CdGeN2 (space group R3m) (+1% biaxial strain in the (0001) plane) was studied in DFT (PBE), where its lattice parameter along the a axis equals 3.383 Å, its cell length c equals 17.32 Å, its theoretical density equals 6.186 g/cm^3, its mean nearest-neighbour (NN) spacing equals 1.953 Å, its smallest first-neighbour distance of nitrogen equals 1.775 Å and its maximum distance from N to its first-shell neighbors equals 2.310 Å.
Pb₃Ge₅ (lead germanide) (space group P3m1) was studied in DFT (PBEsol), where its lattice parameter along the a axis equals 3.951 Å, its cell length c equals 16.68 Å, its theoretical density equals 7.255 g/cm^3 and its mean nearest-neighbour (NN) spacing equals 2.571 Å.
SrCo₂O₃ (strontium cobalt oxide) (space group Cmmm) (no spin) was studied in DFT (PBE), where its lattice parameter along the a axis equals 3.692 Å, its cell parameter along the b axis equals 11.63 Å, its cell length c equals 3.699 Å, its theoretical density equals 5.301 g/cm^3 and its mean nearest-neighbour (NN) spacing equals 1.986 Å.
Ti2PtNiSi4 (space group Pm) was studied in DFT (PBEsol), where its lattice parameter along the a axis equals 5.402 Å, its cell parameter along the b axis equals 3.529 Å, its cell length c equals 6.089 Å, its theoretical density equals 6.607 g/cm^3, its mean nearest-neighbour (NN) spacing equals 2.451 Å and its β (conventional cell) equals 91.01 °.
ErGdMn₁₂P₇ (erbium gadolinium manganese phosphide) (space group P6̄) was studied in PBE+U, where its lattice parameter along the a axis equals 9.287 Å and its cell length c equals 3.600 Å.
Within DFT (r2SCAN), orthorhombic YCrO₃ (-1% biaxial strain in the (100) plane) (remark: not the ground state) is found to have a lattice parameter along the a axis of 5.597 Å, a cell parameter along the b axis of 7.477 Å, a cell length c of 5.194 Å, a theoretical density of 5.772 g/cm^3, a mean nearest-neighbour (NN) spacing of 2.027 Å and a smallest first-neighbour distance of yttrium of 2.219 Å. When YCrO3 (orthorhombic perovskite, Pnma) is measured, a = 7.533, b = 5.521, c = 5.242 Å (321 K, Pmnb setting, time-of-flight neutron powder diffraction, on the paper's own axes). When unstrained YCrO3 (perovskite, Pnma) is measured, the density is 5.746 g/cm³ (from unit-cell volume).
HfO2 (space group Pca21) (-0.75% biaxial strain in the (001) plane) was studied in DFT (PBE), where its lattice parameter along the a axis equals 5.228 Å, its cell parameter along the b axis equals 5.010 Å, its cell length c equals 5.102 Å, its theoretical density equals 10.46 g/cm^3, its mean nearest-neighbour (NN) spacing equals 2.062 Å and its smallest first-neighbour distance of oxygen equals 2.033 Å. Experiment gives unstrained HfO2 (phase not stated) a density of 10.108 g/cm³ (X-ray diffraction).
Within DFT (PBE), InAlO3 (space group R3m) is found to have a lattice parameter along the a axis of 3.276 Å, a cell length c of 18.15 Å, a theoretical density of 5.603 g/cm^3, a mean nearest-neighbour (NN) spacing of 1.957 Å, a smallest first-neighbour distance of aluminum of 1.892 Å and a maximum distance from Al to its first-shell neighbors of 1.912 Å.
Within PBE+U, EuFe₆Sn₄Ge₂ (europium iron tin germanide) (space group P6/mmm) is found to have a lattice parameter along the a axis of 5.324 Å and a cell length c of 8.820 Å.
Within DFT (PBEsol), PdCoGaAl intermetallic (space group P4mm) is found to have a lattice parameter along the a axis of 2.881 Å, a cell length c of 6.165 Å, a theoretical density of 8.507 g/cm^3, a mean nearest-neighbour (NN) spacing of 2.506 Å, a smallest first-neighbour distance of gallium of 2.461 Å and a maximum distance from Ga to its first-shell neighbors of 2.881 Å.
PbSc2B2O7 (space group R32) (+2% uniaxial strain along [0001]) was studied in DFT (r2SCAN), where its lattice parameter along the a axis equals 5.136 Å, its cell length c equals 26.67 Å, its theoretical density equals 3.521 g/cm^3, its mean nearest-neighbour (NN) spacing equals 1.611 Å, its smallest first-neighbour distance of lead equals 2.594 Å and its maximum distance from Pb to its first-shell neighbors equals 2.594 Å.
zinc-blende BP (space group F-43m) (+1.5% uniaxial strain along [111]) was studied in DFT (PBE), where its lattice parameter along the a axis equals 4.568 Å, its theoretical density equals 2.913 g/cm^3, its mean nearest-neighbour (NN) spacing equals 1.973 Å, its smallest first-neighbour distance of boron equals 1.973 Å, its maximum distance from B to its first-shell neighbors equals 1.993 Å and its strain averaged over the two transverse directions equals -0.122 %. In experiments on unstrained BP (sphalerite, F-43m), a = 4.538 Å (298 K, low-temperature form) and the density is 2.9 g/cm³ (low-temperature form).